- trigonal LaAlSi2 (P-3m1): r²SCAN density 4.24 g/cc, energy above the convex hull of competing phases -5 meV per atom, E_coh 4.78 eV per atom, Fermi-level density of states 0.29 per eV per atom
- triclinic Sc2TcO5 (P-1): r²SCAN net magnetic moment μ 0.00 Bohr magnetons per atom
- CoPtGa2Te6 (C2/m): r2SCAN+rVV10 atomic volume 26.6 Å³ per atom
- Si3As2S3 (P-1): r2SCAN+rVV10 atomic volume 23.5 Å³ per atom
- Sr2ON2 (I41/amd): r²SCAN shear modulus 45 GPa, modulus of elasticity in tension 112 GPa
- Y2CoNi9 (Pmma): r²SCAN maximum local moment m_max 1.90 Bohr magnetons, volume magnetization μ0M 0.37 T, abs(P(EF)) 56 %, energy advantage of parallel spin alignment over the best alternative arrangement 31 meV per magnetic atom
- rhombohedral lithium aluminum hexafluoride (R3): r2SCAN0 formation energy from the elements -3.57 eV per atom; vs observed: Li3AlF6 (C2/c): formation enthalpy = -3384 kJ/mol (298 K, NIST-JANAF thermochemical tables)
- tetragonal In3AsS6 (P41212): r2SCAN+rVV10 formation energy from the elements -0.60 eV per atom
- Zr2Ge3 (C2/c): r²SCAN atomic volume 18.6 Å³ per atom
- orthorhombic Co2NbSi (Cmc21): r²SCAN atomic volume 12.6 Å³ per atom
- Mg2MnSnO6 (R-3): r2SCAN+U+rVV10 formation energy from the elements -2.38 eV per atom
- Cu3SnO5 (P21): PET-OMat, harmonic, on a structure that the potential relaxed and DFT didn't wavenumber of the lowest-lying q = 0 optical phonon computed with an ML potential (negative for an unstable mode) 8 cm-1, MLIP highest zone-center phonon frequency without the non-analytical correction 699 cm-1, lowest cell-doubling zone-boundary phonon frequency (MLIP, imaginary modes shown as negative) 4 cm-1, most negative phonon frequency (MLIP, 0 if no imaginary modes) 0 cm-1, upper limit of the phonon spectrum predicted by an ML potential 709 cm-1, ⟨ωph⟩ (ML potential) 311 cm-1
- monoclinic BaBi3 (C2/m): r2SCAN+rVV10 formation energy from the elements -0.59 eV per atom
- CuTiO2 (Cmcm): r2SCAN+U atomic volume 11.8 Å³ per atom
- orthorhombic BaSe2S (Cmm2): r2SCAN+rVV10 density 5.07 g/cc, energy above the convex hull of competing phases 7 meV per atom, E_coh 3.96 eV per atom
- monoclinic Cr2NbO6 (Pc): r2SCAN+U formation energy from the elements -2.52 eV per atom
- Ni3Pd4Zn (P4/mmm): GGA-PBEsol incompressibility 197 GPa
- orthorhombic Mn5CP2 (Cmcm): r2SCAN+rVV10 formation energy from the elements -0.27 eV per atom
- tetragonal Mn2IrPd (P4/mmm): r²SCAN calculated energy gap 0.00 eV
- orthorhombic BiOsO4 (Pnna): r²SCAN formation energy from the elements -1.23 eV per atom
- MnPo2 (P-3m1): r2SCAN+rVV10 net magnetic moment μ 1.07 Bohr magnetons per atom
- cubic sodium metaniobate (Fd-3m): r²SCAN density 3.86 g/cc, energy above the convex hull of competing phases 118 meV per atom, E_coh 5.83 eV per atom; vs observed: NaNbO3 (Pbcm): density = 4.57 g/cm³ (theoretical (X-ray) density)
- PbFe2O4 (I-4): HSE calculated energy gap 3.56 eV
- Th2NiP2 (P63/mmc), (10-12) surface, no spin: r²SCAN E_surf 1.48 J/m2